formula  space group  system  experiment  method  remark  result
lacunar spinel GaV4Se8  F-43m  -  volume 20.02 Å³/atom (diffraction)  r2SCAN+D3  -  volume 20.0 Å³ per atom
zinc-blende ZnSe  F-43m  -  shear modulus 28.5 GPa (polycrystal), Young's modulus 67 GPa (zincblende), Poisson's ratio 0.28 (sphalerite, CVD material), C11 81 GPa (cubic, 293 K), C12 50.6 GPa (295 K, ultrasonic pulse echo)  revTPSS  -  isotropic shear modulus 26.8 GPa; isotropic Young's modulus 70.1 GPa; isotropic Poisson's ratio 0.308; elastic constant C11 82.8 GPa; elastic constant C12 49.8 GPa; elastic constant C13 49.8 GPa
Fe2P-type Pd2Si  -  -  -  revPBE+D3  -  net moment 0.00 μB per atom
rock-salt MgO  -  -  highest zone-centre phonon 401 cm⁻¹ (rocksalt, powder, IR absorption)  r2SCAN+rVV10  without LO-TO splitting  top optical phonon 406 cm⁻¹
PdPb2  I4/mcm  -  -  OFR2  -  energy of formation -0.21 eV per atom
C16 Zr2Ni  -  -  -  BLYP  -  net moment 0.00 μB per atom
half-Heusler LiZnN  -  using the r²SCAN-relaxed structure  band gap 1.98 eV (photoacoustic spectroscopy)  DD-r2SCANH with spin-orbit coupling  -  computed band gap 2.13 eV
lanthanum orthoferrite (LaFeO3)  -  -  volume 12.11 Å³/atom (diffraction)  vdW-DF3-opt2  -  volume 11.4 Å³ per atom
Mn2Al3Si3O11(OH)3  P21/m  -  volume 9.33 Å³/atom (diffraction)  BLYP  -  volume 9.6 Å³ per atom
K2Mn(SO4)2·2H2O  P-1  -  -  r2SCAN+U  in its own antiferromagnetic order  net moment 0.00 μB per atom
CeRu2Si2  I4/mmm  -  a = 4.19, c = 9.78 Å  PBE0  -  lattice constant a 4.208 Å; lattice constant c 9.789 Å
MnIrSn  F-43m  -  a = 6.182 Å (diffraction)  r2SCAN+D4  -  lattice constant a 6.118 Å
K6Yb3P5S20  C2/c  -  -  r2SCAN+D3  -  volume 27.5 Å³ per atom
NaInSe2  R-3m  -  volume 23.79 Å³/atom (diffraction)  revTPSS  -  volume 24.1 Å³ per atom
claudetite (As2O3)  P21/c  -  volume 15.41 Å³/atom (diffraction)  HSEsol  -  volume 15.8 Å³ per atom
CeIr2  Fd-3m  -  -  optB88-vdW  -  spin moment of Ce 0.12 μB